First-principles data

Within DFT (r2SCAN), hexagonal ZnAgAl [P6̄m2] (at the lattice parameters of MgAgZn) is found to have a mean nearest-neighbour distance of 2.721 Å and a ⟨d_NN⟩ (Al site, 14-fold coordination) of 2.988 Å. Within DFT (PBEsol), tetragonal TaHfC₂ [P4/mmm] is found to have a Debye temperature from elastic wave velocities of 575.9 K. Within PET-OMat-S (machine-learned potential), rhombohedral Al₅Ga₂As₂Sb₅ [R3m] (remark: without LO-TO splitting) is found to have an ω_max(Γ) of 348 cm⁻¹. tetragonal Ni₂TiSi₂ [P4/mbm] was studied in PET-OMat-S (machine-learned potential), where its atomic volume equals 12 Å³ per atom. Within rMS-RPBEl, tetragonal PdRh₂Co [I4̄m2] is found to have a D(E) averaged from about 0.2 eV below to about 0.2 eV above E_F of 1.541 states/eV per atom, an average v_F of 2.462 10⁵ m/s, a spin polarization near E_F of -27.74 % and a largest on-site spin moment of 2.165 μ_B. Within DFT (PBEsol), BaAsO3 [Fm-3m] is found to have a highest Gamma-point phonon wavenumber of the calculated cell of 556.1 cm⁻¹. davemaoite (CaSiO₃) [Pm3̄m] (under biaxial strain of +1.5% in the (110) plane) was studied in optPBE-vdW (remark: without LO-TO splitting), where its ω_max(Γ) equals 685 cm⁻¹. SrAl2 [Imma] was studied in DFT (PBEsol), where its D(E) averaged from about 0.4 eV below to about 0.4 eV above E_F equals 0.360 states/eV per atom and its direction-averaged resistivity scaling figure of merit (ρ_0λ) equals 40.65 10⁻¹⁶ Ω m². hexagonal Ti₂CSi [P6₃/mmc] (under biaxial strain of +1.5% in the (0001) plane) was studied in DFT (PBEsol) (remark: doubtful), where its D(E) averaged from about 0.2 eV below to about 0.2 eV above E_F equals 0.382 states/eV per atom. IrPdO2 [R-3m] was studied in DFT (PBEsol), where its lowest zone-center optical phonon frequency (negative if imaginary) equals 136.3 cm⁻¹, its ab-plane electron-phonon resistivity at 300 K equals 14.45 μΩ·cm, its 300 K lattice-scattering resistivity along c equals 330.9 μΩ·cm, its electron-phonon coupling strength λ equals 0.148 and its electronic mean free path at T = 300 K equals 12.82 nm. Within hybrid DFT (HSE06), hexagonal W₂YB₆ [P6/mmm] is found to have a theoretical band gap of 0.0 eV. Experiment gives Cu (Fm-3m) an electron–phonon coupling constant of 0.08 (femtosecond pump-probe reflectivity). fcc Cu was studied in DFT (PBEsol), where its electron-phonon coupling strength λ equals 0.119 and its electronic mean free path at T = 300 K equals 41.10 nm. rhombohedral ScK₃Cl₆ [R3̄] was studied in DFT (PBEsol), where its formation enthalpy equals -2.1 eV per atom. orthorhombic Cu₄Zr₂Si₃Ge [Amm2] was studied in DFT (PBEsol) (remark: doubtful: it relaxed to a cell whose proportions differ from the given one's by over 8%), where its D(E) averaged from about 0.4 eV below to about 0.4 eV above E_F equals 0.265 states/eV per atom, its Voigt–Reuss–Hill shear modulus equals 68.02 GPa, its VRH-averaged elastic modulus E equals 177.7 GPa, its highest Gamma-point phonon wavenumber of the calculated cell equals 525.7 cm⁻¹, its mixing energy relative to ZrCu₂Si₂ and ZrCu₂Ge₂ in the I4/mmm structure equals 2.307 meV/atom and its Poisson's ratio (Voigt–Reuss–Hill average) equals 0.306. In experiments on unstrained MoP (P-6m2), the band gap is 0 eV (a metal, no gap). Within hybrid DFT (HSE06), hexagonal MoP [P6̄m2] (under biaxial strain of +3% in the (112̄0) plane) is found to have a theoretical band gap of 0.0 eV. monoclinic SnMnCu₂OSe₃ [Cm] was studied in PBEsol+SOC, where its D(E) averaged from about 0.2 eV below to about 0.2 eV above E_F equals 0.137 states/eV per atom, its largest on-site spin moment equals 4.172 μ_B and its largest absolute orbital contribution to an atom's magnetic moment equals 0.009 μ_B.